DFT results

formula	symmetry	case	method	remark	result	experiment
Al₄ZrGeO₁₀	Amm2	-	LDA	doubtful	hole mass (harmonic mean over directions) 1.354 m_e	-
C8H18N2Te4	C2/m	at 1 GPa	LDA	-	hole mass (harmonic mean over directions) 4.044 m_e	-
C₅H₄N₂O₃S₂	P1̄	-3.6% isotropic strain within the (001) plane	r2SCAN	-	hole mass (harmonic mean over directions) 1.740 m_e	-
HgCdZnSe₃	Imm2	-	HLE17	-	hole mass (harmonic mean over directions) 0.276 m_e	-
Cs₂InCrCl₆	Fm3̄m	-	r2SCAN	not the ground state	hole mass (harmonic mean over directions) 0.266 m_e; largest spin moment on one atom 2.882 μB	-
Y₃GaO₆	Cmc2₁	+2.4% strain along the [100] axis, no transverse cell relaxation	HSE06	doubtful	hole mass (harmonic mean over directions) 1.810 m_e	-
CuGaSi₂O₆	R3	-1% isotropic strain within the (0001) plane	PBEsol	doubtful: two programs disagree under PBEsol	hole mass (harmonic mean over directions) 4.280 m_e	-
C12H8N2O4	P-1	at 2 GPa	r²SCAN+D4	doubtful	hole mass (harmonic mean over directions) 5.344 m_e	-
C8H8N18O8	P-1	+1% biaxial strain in the (001) plane	r²SCAN+D3(BJ)	-	hole mass (harmonic mean over directions) 5.114 m_e; energy relative to the unstrained cell 0.232 meV/atom; mean in-plane stress, positive in tension 0.352 GPa	-
ScGaB₂O₆	R3̄	-	PBEsol	-	hole mass (harmonic mean over directions) 2.039 m_e	-
CsH	Pm3̄m	+2% isotropic strain within the (111) plane	PBEsol	-	hole mass (harmonic mean over directions) 0.394 m_e; energy relative to the unstrained cell 1.453 meV/atom; mean in-plane stress, positive in tension 0.491 GPa	-
beta-FeSi₂	-	+3% biaxial (100) strain at constant perpendicular cell length	TASK	-	hole mass (harmonic mean over directions) 0.276 m_e	unstrained FeSi2 (Cmce): hole mass 0.9 m_e (multi-band fit to Udono's measured conductivity)
BaSc2Al2O7	P63/m	at 4.5 GPa	HSE06	doubtful	hole mass (harmonic mean over directions) 2.217 m_e	-
NaSrHgBi	F4̄3m	-1.5% isotropic strain within the (001) plane	HSE03	doubtful	hole mass (harmonic mean over directions) 0.239 m_e	-
SnO	Pmn2₁	-1% isotropic strain within the (100) plane	TASK	-	hole mass (harmonic mean over directions) 0.740 m_e	-
AgCdAlTe₃	Cm	+1.6% biaxial (001) strain at constant perpendicular cell length	MS0	doubtful	hole mass (harmonic mean over directions) 0.659 m_e	-